r2SCAN+rVV10 predicts that rock-salt LaP (Fm-3m) has a formation energy from the elements of -1.82 eV atom⁻¹. As measured, LaP (Fm-3m) has a formation enthalpy of -72.2 kcal/mol (NaCl type).

r2SCAN+rVV10 predicts that In4ZnON4 (Cmc21, no. 36) has a formation energy from the elements of -0.43 eV atom⁻¹.

r2SCAN gives ScYTe2S2 (P1, no. 1) a formation energy from the elements of -1.62 eV atom⁻¹.

r2SCAN predicts that BaTiO3 (Amm2) has a formation energy from the elements of -3.41 eV atom⁻¹. When BaTiO3 (P4mm) is measured, the formation enthalpy is -1660 kJ/mol (298 K, Barin's thermochemical tables).

HSE06 predicts that Pt3MnO8 (R-3m, no. 166) has a formation energy from the elements of -0.71 eV atom⁻¹.

r2SCANh predicts that Pt2Fe6LaNaSb24 (R-3, no. 148) has a formation energy from the elements of -0.14 eV atom⁻¹.

r2SCAN+U gives PdCu2O4 (Imma, no. 74) a formation energy from the elements of -0.66 eV atom⁻¹.

r2SCAN gives ZnBeTe2 (I-42d) a formation energy from the elements of -0.51 eV atom⁻¹.

HSE06 gives NbSb3O7 (P-1, no. 2) a formation energy from the elements of -1.70 eV atom⁻¹.

r2SCAN+rVV10 predicts that Hg2GeTe4 (P212121, no. 19) has a formation energy from the elements of -0.10 eV atom⁻¹.

r2SCAN gives GaCu3Te2I2 (P-4m2, no. 115) a formation energy from the elements of -0.27 eV atom⁻¹.

r2SCAN+U gives Ti3Cu3O8 (C2/m, no. 12) a formation energy from the elements of -2.33 eV atom⁻¹.

r2SCAN gives Ta3TiSr4O12 (Im-3m, no. 229) a formation energy from the elements of -3.23 eV atom⁻¹.

r2SCAN+rVV10 gives gamma-NaAsSe2 (Pc, no. 7) a formation energy from the elements of -0.64 eV atom⁻¹.

optB88-vdW gives B3AsSe2 (R3m, no. 160) a formation energy from the elements of -0.09 eV atom⁻¹.

r2SCAN predicts that Y4Sc7ZrO16 (Pm) has a formation energy from the elements of -3.59 eV atom⁻¹.